Calculated properties

GGA-PBE run on ordered Sc₀.₇₅In₀.₂₅N [P4/mmm] finished: lowest optical phonon frequency at Γ (imaginary shown as negative) = 118.0 cm^-1
MACE-MPA-0 (machine-learned potential) run on BaZrAl₈ [C2/m] (remark: without LO-TO splitting) finished: highest-frequency Γ mode without LO–TO splitting = 362 cm^-1
r²SCAN run on K3ClI2 [P-3m1], +1.2% biaxial strain in the (11-20) plane finished: mean atomic volume = 40.3 Å^3/atom
PBE+D3 run on AlBNP [P6̄m2] finished: E_f = -0.50 eV atom⁻¹
LDA run on Sn2Ta4C3Ge3 [P3m1] finished: E_f = 0.54 eV atom⁻¹
CHGNet 0.3.0 (machine-learned potential) run on grattarolaite (Fe₃PO₇) finished: mean atomic volume = 12.2 Å^3/atom [experiment: volume = 11.54 Å³/atom (diffraction)]
GGA-PBEsol run on rock salt RbH, +1.5% biaxial strain in the (001) plane finished: m_h* (harmonic average over directions) = 0.848 mₑ, E_strained − E_unstrained = 0.673 meV per atom, average in-plane stress (tensile positive) = 0.446 GPa
HSE06@PBE run on Li₂ZrTeO₆ [R3] finished: theoretical minimum vertical band gap = 5.323 eV
HSE06@PBE run on ordered WS₁.₅Se₀.₅, 2D form (remark: doubtful) finished: valence band maximum below the vacuum level = 5.49 eV
MACE-MPA-0+D3(BJ) (machine-learned potential) run on GdGa₃O₆ [Cm] finished: incompressibility = 128 GPa
MACE-MPA-0 (machine-learned potential) run on ScGaAl₂S₆ [R3] finished: second-order elastic constant C44 = 32.86 GPa, Poisson's ratio (Hill) = 0.327, polycrystalline P-wave velocity = 6.570 km s⁻¹, polycrystalline transverse sound velocity = 3.332 km s⁻¹, θ_D^el = 418.8 K
PBE+U run on Eu₄BC₄ [Pbam] finished: E_f = 0.18 eV atom⁻¹
PBE+U run on GeFe₂O₄ [I4₁/amd] finished: mean atomic volume = 11.1 Å^3/atom [experiment: GeFe2O4 (Fd-3m): volume = 10.63 Å³/atom (diffraction)]
GGA-PBEsol run on LaScO₃ [R3c], on the lattice of YScO3 finished: conduction-band effective mass = 1.70 mₑ
rVV10 run on Al₄TeSeS₂ [P3m1], on the lattice of Ga4TeSeS2 finished: incompressibility = 34 GPa
GGA-PBEsol run on Cu₃Te₂Se [P6̄m2] finished: theoretical density = 6.367 g/cc, mean nearest-neighbour distance = 2.465 Å, a-axis lattice constant = 4.181 Å, c = 18.08 Å, mean first-shell distance at the Te site = 2.511 Å
PBE0@PBE run on LaYAl2O6 [R32], -1.2% biaxial strain in the (0001) plane finished: theoretical minimum vertical band gap = 7.399 eV
HSE run on CsRbTiCl₆ [F4̄3m] finished: theoretical minimum vertical band gap = 3.611 eV
r²SCAN run on Nb₃Mo₃C₄ [P4mm] finished: theoretical E_gap = 0.00 eV
LDA run on TiSiO₄ [Cmmm], +1% biaxial strain in the (001) plane finished: mean atomic volume = 9.0 Å^3/atom
rev-vdW-DF2 run on InCrBr₃ [P2₁/c] finished: magnetic moment = 0.80 μ_B/atom
r²SCAN run on Li5VNi4O10 [R-3m] finished: largest on-site spin moment = 1.640 μ_B
r²SCAN run on Hf₄In₂BO [P3̄m1] finished: mean atomic volume = 17.9 Å^3/atom
LDA run on TaSiC2 [P63mc] finished: electronic density of states near the Fermi level (within about 0.2 eV) = 0.346 states/eV per atom